Compound & Space group & lab value & Theory & Remark & Magnetic moment per atom [μB per atom] \\
\hline
CsRhGe & P4/nmm, tetragonal & - & PBE & - & 0.00 \\
cotunnite-type strontium hydride & Pnma, orthorhombic & - & r2SCAN & - & 0.00 \\
Sr6Ni4Ga2O17 & P-1, triclinic & - & r2SCAN+U & - & 0.00 \\
NiAs-type PtSn & P63/mmc, hexagonal & - & PBE & - & 0.00 \\
Pb9Te10 & R-3m, rhombohedral & - & r2SCAN & - & 0.00 \\
TlAg3Te2 & C2/m, monoclinic & - & r2SCAN+rVV10 & - & 0.00 \\
Ca3La8N9H2 & C2/m, monoclinic & - & r2SCAN+rVV10 & - & 0.00 \\
potassium formate & Cmcm, orthorhombic & - & r2SCAN & - & 0.00 \\
RbKSi2H6 & R3m, rhombohedral & - & PBE & - & 0.00 \\
MgMoB4 & P6/mmm & - & r2SCAN & - & 0.00 \\
LaPtInGe & Immm, orthorhombic & - & r2SCAN & - & 0.00 \\
AgScSn2S6 & R3, rhombohedral & - & r2SCAN & - & 0.00 \\
SmPaO4 & P4/mmm, tetragonal & - & r2SCAN & 4f moments left out & 0.00 \\
rock-salt LaSe & Fm-3m & - & r2SCAN+rVV10 & - & 0.00 \\
PuRh & Cmcm & - & r2SCAN & - & 0.00 \\
TlCuHfSe3 & Cmcm, orthorhombic & - & r2SCAN+rVV10 & - & 0.00 \\
La2Ir3Ga & R-3m, rhombohedral & - & r2SCAN & - & 0.00 \\
ThSnBr6 & P-31c, trigonal & - & r2SCAN+rVV10 & - & 0.00 \\
Li5SiN3 & C2221, orthorhombic & - & r2SCAN & - & 0.00 \\
GdOCl & R-3m & - & r2SCAN+rVV10 & - & 0.00 \\
1T-tin diselenide & P-3m1, trigonal & - & r2SCAN+rVV10 & - & 0.00 \\
ZnInAlSe4 & I-4, tetragonal & - & r2SCAN+rVV10 & - & 0.00 \\
Ba11Te9F4 & R-3m, rhombohedral & - & r2SCAN+rVV10 & - & 0.00 \\
MgPd5 & P4/mmm, tetragonal & - & r2SCAN & - & 0.00 \\
Zr2Ir2In & P4/mbm, tetragonal & - & r2SCAN & - & 0.00 \\
Be4B6O12Te & I-43m & - & r2SCAN & - & 0.00 \\
tetragonal dimanganese antimonide & - & saturation moment per atom 0.553 μB (polycrystal, SQUID magnetometry) & r2SCAN & the magnetic order is undecided & 0.29 \\
TbFe2Si2 & I4/mmm, tetragonal & - & PBEsol & 4f moments left out & 0.00 \\
Pd5HgP & P4/mmm, tetragonal & - & r2SCAN & - & 0.00 \\
LaThAl3 & Cmcm, orthorhombic & - & r2SCAN & the magnetic order is undecided & 0.07 \\
CuOCl & Pmmn, orthorhombic & - & HSE06+D3 & - & 0.00 \\
Li3LaBi2 & P-3m1, trigonal & - & HSE06+D3 & - & 0.00 \\